Computed values

When ZnSnS3 (No. 161) is calculated with HSE06@PBE, the calculated energy gap is 1.22 eV.
When Ga2AlSb3 (No. 44) is calculated with PBEsol, the electron effective mass m* is 0.03 mₑ.
When Ti4IrAu3 (No. 123) is calculated with MACE-MPA-0 (machine-learned potential) (remark: without LO-TO splitting), the highest optical phonon frequency at Γ is 228 cm^-1.
We ran r2SCAN on ZrMoIr2Si2 (Pmc21) (at 8 GPa) and found that its D(E) averaged from about 0.4 eV below to about 0.4 eV above E_F is 0.413 states/eV per atom.
We ran PBEsol on MgScSe2I (I-4m2) and found that its C13 is 40.75 GPa, its C33 is 90.19 GPa, its C44 is 10.66 GPa, its Voigt-Reuss-Hill Poisson ratio ν_VRH is 0.369, its polycrystalline longitudinal elastic wave velocity v_l is 3.862 km s⁻¹ and its polycrystalline transverse sound velocity is 1.761 km s⁻¹.
When TiTaW2 (No. 123) is calculated with PBEsol, the mean atomic volume is 16.1 Å3/atom.
When AgAl (P-6m2) (+2% biaxial strain in the (0001) plane, other dimensions held) is calculated with EAM (force field) (remark: doubtful: it relaxed to a cell whose proportions differ from the given one's by over 8%), the energy relative to the unstrained structure is 9.762 meV atom⁻¹ and the average in-plane normal stress (+ tensile, − compressive) is 4.227 GPa.
Experiment gives WS2 (hexagonal, P63/mmc) a density of 7.6 g/cm³ (298 K). When WS2 (No. 164) is calculated with PBE+D3(BJ), the mass density is 7.943 g/cm^3, the mean distance to the closest neighbouring atom is 2.420 Å, the unit-cell edge length a is 3.188 Å, the c is 5.890 Å and the min. NN distance for W is 2.420 Å.
Experimentally, unstrained CuGaSe2 (I-42d) has a band gap of 1.69 eV (295 K, E0(A) transition). We ran mBJ on chalcopyrite CuGaSe2 (I-42d) (+1% uniaxial strain along [110]) and found that its calculated E_g^dir is 1.020 eV.
We ran PET-OMAD-S (machine-learned potential) on Cd2Zn2S3Se (No. 156) ((0001) plane strained biaxially by +3%, remaining dimensions unchanged) and found that its frequency of the lowest Γ-point optical mode (negative values denote imaginary frequencies) is 33.94 cm^-1.
Experiment gives unstrained AuSn (B8_1, P63/mmc) a band gap of 0 eV (a metal, no gap). When AuSn (No. 194) (using the PtSn cell parameters) is calculated with PW91, the calculated energy gap is 0.00 eV.
We ran PBE+D3(BJ) on Hg6Si2O7 (C2/m) (-1.6% uniaxial strain along [100]) and found that its d_max from Si to its first coordination shell is 1.659 Å and its average Poisson strain is 0.685 %.
We ran PBE on IrPt7Ge2Si6 (No. 6) (using the IrNi7Ge2Si6 cell parameters) and found that its calculated energy gap is 0.00 eV.
When C15 HfCo2 (No. 227) (non-spin-polarized) is calculated with PBEsol (remark: doubtful: it includes the strain energy of another functional's geometry), the total energy with respect to the ferromagnetically initialised solution is 5.39 meV per Co atom.
When Ag3Cu2AuSn2 (No. 160) is calculated with MACE-MPA-0 (machine-learned potential), the C11 is 110.1 GPa, the C12 is 79.28 GPa, the C13 is 68.00 GPa, the C33 is 117.9 GPa and the C44 is 2.87 GPa.
When Na3YF6 (No. 225) is calculated with r2SCAN, the mass density is 2.843 g/cm^3, the mean distance to the closest neighbouring atom is 2.321 Å, the unit-cell edge length a is 8.596 Å and the mean Y-site bond distance (CN = 6) is 2.138 Å.